Calculated properties

Zn3BeSe4(210) in P-43m / r2SCAN / specific surface energy 0.58 J/m^2
SrPd5(10-11) in P6/mmm / r2SCAN / specific surface energy 1.44 J/m^2
In7GaP8 in F-43m, interstitial C / the study of a defect (r²SCAN+rVV10, against HSE06's band edges) / defect formation energy E_f (EF at midgap, most favorable chemical potentials) 4.35 eV / midgap interstitial formation energy E_form relative to the elemental phase 4.35 eV
Y2Pt5Ge3 in Ibam / r2SCAN / net spin moment 0.00 Bohr magnetons per atom
La2OSe2 in P21/c / HSE06 / net spin moment 0.00 Bohr magnetons per atom
NiZrTe2 in Cmce / r²SCAN+rVV10 / E_form -0.79 eV per atom
Ga2GeS in I-42d / the study of doping limits (r²SCAN, against HSE06's band edges) / n-type doping limit below the CBM 0.28 eV / p-type Fermi level limit above Ev 0.21 eV
wurtzite-derived ZnSiN2 / HSE06+D3 / theoretical band gap 5.03 eV
AlVO4 in P-1 / r2SCAN / bulk modulus B 122 GPa
Pb8Zr5Ti3O24 in Pm, Zr-site Ni (Ni_Zr) / the study of a defect (r²SCAN, against HSE06's band edges) / defect formation energy E_f (EF at midgap, most favorable chemical potentials) -0.09 eV
SrPdGa3 in Cmcm / LDA / V/N 19.0 Å3/atom
LaCuSn2 in P4/nmm / r2SCAN / E_form -0.50 eV per atom
CaZr2Rh3(110) in P4/mmm, slab: large / r2SCAN / H2O adsorption energy using the regularized-restored SCAN (r²SCAN) functional -0.94 eV / NH3 adsorption energy using the regularized-restored SCAN (r²SCAN) functional -1.11 eV / ΔEad(H2O) − ΔEad(NH3) from DFT with r²SCAN 0.169 eV
W9C4(01-12) in R32 / r2SCAN / specific surface energy 3.08 J/m^2
FeGe2 in I4/mcm, dilute Mg solute / r2SCAN / magnesium heat of solution -0.20 eV / solution enthalpy ΔH_sol of Mg at the solid solubility limit 0.33 eV / misfit volume of Mg 2.9 Å^3
Hg4ZnTeS4 in I-4m2 / r²SCAN+rVV10 / E_form -0.31 eV per atom
BiCuP2Se6 in R-3 / r²SCAN+rVV10 / V/N 25.2 Å3/atom [observed: BiCuP2Se6 (P-31c): volume = 24.57 Å³/atom (293 K, diffraction)]
Ta5Pd2 in I4/mmm / r2SCAN / E_form -0.23 eV per atom
Rh2Cu(0001) in P-3m1 / RPA, on RPBE's structures / OH adsorption energy E_ads calculated within the random-phase approximation (RPA) -0.41 eV
Sr3Al3Ge2SbO14 in P321 / r2SCAN / calculated density 4.59 g/cm3 / energy above the convex hull of competing phases -26 meV/atom / cohesive energy (E_coh) 5.65 eV per atom
Ti2Au in I4/mmm / r2SCAN / theoretical band gap 0.00 eV
ZnInAlSe4 in I-4 / r2SCAN / net spin moment 0.00 Bohr magnetons per atom
CaRh2P2(105) in I4/mmm / r2SCAN / vacuum work function 3.54 eV
Ti6C in P-31c, NM calculation / r2SCAN / V/N 15.8 Å3/atom